Computed values

According to PET-OMat-S (machine-learned potential), lithium scandium nickel silicide (LiScNiSi) (space group F-43m) (+1.2% biaxial strain in the (001) plane) has a volume of 13.5 Å^3/atom.
At the DFT-r2SCAN level, Y2Cu3Al intermetallic (space group Cm) shows a volume of 18.5 Å^3/atom.
At the r2SCAN+D3(BJ) level, PtS3Se3Sn2 (space group P3m1) shows a volume of 23.0 Å^3/atom.
At the DFT-r2SCAN level, Ga2AsSb (space group Cm) (-3% uniaxial strain along [100]) shows a volume of 25.2 Å^3/atom.
At the AM05 level, Ba2ScFeO6 (space group Fm-3m) (remark: not the ground state) shows a volume of 12.6 Å^3/atom.
According to BEEF-vdW, NbTa2Ru3 intermetallic (space group Cmmm) has a volume of 16.2 Å^3/atom.
At the MACE-MPA-0 (machine-learned potential) level, BaLaZn3In intermetallic (space group P3m1) shows a volume of 27.6 Å^3/atom.
According to MS1, TaFePtPd intermetallic (space group I-4m2) (+2% biaxial strain in the (001) plane) has a volume of 14.7 Å^3/atom.
According to DFT-PBEsol, francium lutetium silver bromide (Fr2LuAgBr6) (space group Fm-3m) has a volume of 33.7 Å^3/atom.
At the DFT (LDA) level, rubidium silver zirconium fluoride (RbAgZrF6) (space group P312) (remark: doubtful: it relaxed to a cell whose proportions differ from the given one's by over 8%) shows a volume of 17.1 Å^3/atom.
According to SevenNet-l3i5 (machine-learned potential), V3Al intermetallic (space group Cmmm) has a volume of 14.0 Å^3/atom.
According to DFT-PBEsol, chalcopyrite ZnGeP2 (space group I-42d) (+1.2% biaxial strain in the (001) plane) has a volume of 19.9 Å^3/atom. In the lab, unstrained ZnGeP2 (I-42d) shows a volume of 20.05 Å³/atom (diffraction).
At the DFT-PBEsol level, CaAg2 intermetallic (space group Imma) (+3% biaxial strain in the (010) plane) shows a volume of 23.0 Å^3/atom. As measured, unstrained CaAg2 (Imma) has a volume of 23.05 Å³/atom (diffraction).
According to GFN1-xTB (tight binding), ordered Si0.625Ge0.375 (space group P1) has a volume of 21.0 Å^3/atom.
According to HISS+SOC, CHfSbZr (space group P63mc) has a volume of 17.4 Å^3/atom.
At the PET-OMAD-S (machine-learned potential) level, CoAl4 intermetallic (space group I4/mmm) shows a volume of 14.2 Å^3/atom.